DFT results

Formula; Symmetry; Functional; Remark; Result; experiment
ordered Hg₀.₅Zn₀.₅Se; P3m1; GGA-PBE; doubtful; "shear modulus (VRH average) 17.23 GPa; VRH-averaged elastic modulus E 46.09 GPa; C11 67.54 GPa; C12 37.70 GPa; C13 31.34 GPa; C33 91.20 GPa"; -
ordered CaS₀.₅Se₀.₅; P6̄m2; LDA; without LO-TO splitting; highest Γ-point phonon frequency 246 cm⁻¹; -
GeNiPtSi; Pmn2₁; GGA-PBEsol; -; cell volume per atom 14.1 Å³/atom; -
ZnO; F-43m; SCAN; without LO-TO splitting; highest Γ-point phonon frequency 380 cm⁻¹; ZnO (P63mc): highest zone-centre phonon 551.7 cm⁻¹ (single crystal, 10 K, inelastic neutron scattering)